DFT results

YAg in Pm-3m | PET-OMAD-S (machine-learned potential) | average volume per atom: 23 Å³ per atom [measured: volume = 23.52 Å³/atom (diffraction)]
Au4LaSr in Cmmm | PBEsol | average volume per atom: 24 Å³ per atom
ordered Rb0.75K0.25I2 in Cm | HSE06 | computed energy band gap: 1.7 eV
SrCaCl4 in P4/mmm, 1 + 1 superlattice | PET-MAD-S 1.6 (machine-learned potential) | average volume per atom: 27 Å³ per atom
C4Cr2MoSi in P3m1 | BLYP (remark: doubtful: it includes the strain energy of another functional's geometry) | E_form: 0.2 eV per atom
C6NbTa3V2 in P4mm | r²SCAN | unit cell dimension a: 3.105 Å | c-axis lattice parameter: 13.10 Å | ρ_calc: 10.64 g/cm³ | average nearest-neighbor distance ⟨d_NN⟩: 2.114 Å
AgHg2BSe4 in I-4, +1.6% biaxial strain in the (001) plane, other dimensions held | r²SCAN | average nearest-neighbor distance ⟨d_NN⟩: 2.324 Å | minimum first-shell distance around Hg: 2.701 Å | largest Hg–ligand distance in the first coordination shell: 2.774 Å
AgAlO4Si in I-4 | PBEsol | direction-averaged n(0): 1.778 | extraordinary minus ordinary refractive index: -0.037
Ni7Ru in Fm-3m | WC (remark: doubtful: it includes the strain energy of another functional's geometry) | E_form: 0.1 eV per atom
MgCN2 in R-3m, at 16 GPa | LDA | directionally averaged hole effective mass (harmonic mean): 1.142 m_0
CdSe2Sn2Te in P3m1, biaxial ε_∥ = +1.5%, (0001) plane | PBEsol | lowest ω_opt(Γ) (< 0 if imaginary): 47.11 cm-1
Pd3SrZn2 in P6/mmm | SevenNet-l3i5 (machine-learned potential) (remark: doubtful: the cell and its end members may not have kept one structure) | SrZn5–SrPd5 mixing energy (P6/mmm endmembers as reference): -319.3 meV atom⁻¹
C6NbSi4Ti in Pmm2 | PBEsol | bulk modulus K: 206 GPa
SiTaZr in Fmmm | HSE06 | electronic DOS in a window of about ±0.2 eV centered on the Fermi energy: 0.473 states/eV per atom
2H-vanadium disulfide in P63/mmc | PBEsol+DMFT | largest persistent d-electron local moment in the paramagnet: 0.480 Bohr magnetons | largest equal-time local magnetic moment of any d shell: 1.798 Bohr magnetons | quasi-particle mass in units of the bare band mass: 1.501
CaAl2S4 (calcium thioaluminate) in P-42m | HSE06 (remark: doubtful) | directionally averaged hole effective mass (harmonic mean): 1.113 m_0